Rb2SbCl6, (111) film, about 12 Å thick, with Cs for the outermost Rb by BLYP => theoretical band-gap energy 0.0 eV
HInO2 (space group Pmn21), (100) surface, 10.0 Å film by GGA-PBEsol => theoretical band-gap energy 1.6 eV; vs experiment: HInO2 (Pmn21): optical gap 3.7 eV (at an unstated temperature, by diffuse reflectance, on a powder)
Mo1 S1 Se1 (space group #164), 2D form, 5 layers by MS2 => theoretical band-gap energy 0.8 eV; vs experiment: Mo1 S1 Se1 (P3m1): optical gap 1.68 eV (film, 1 layer, photoluminescence)
copper dialuminide(010) slab (space group #65), 17.4 Å film by PW91 => theoretical band-gap energy 0.0 eV; vs experiment: bulk CuAl2 (CuAl2 type, I4/mcm): band gap 0 eV (a metal, no gap)
ordered W0.5Mo0.5S2 (space group #51), 2D form, 2 layers by HSE06@PBE => theoretical band-gap energy 1.8 eV; vs experiment: W0.5Mo0.5S2 (alloy, P63/mmc): band gap 2.2 eV (1 layer, 300 K, scanning tunnelling spectroscopy)
2H-ScCuO2 (space group P63/mmc) by HSEsol => theoretical band-gap energy 3.6 eV; vs experiment: ScCuO2 (phase not stated): band gap 3.5 eV
ordered Ga0.75Al0.25P0.5As0.5(010) slab (space group #8), 5.9 Å film by revPBE => theoretical band-gap energy 0.3 eV
Co2 Ga1 Sn1(110) slab (space group #123), 6.4 Å film by GGA-PBE => theoretical band-gap energy 0.0 eV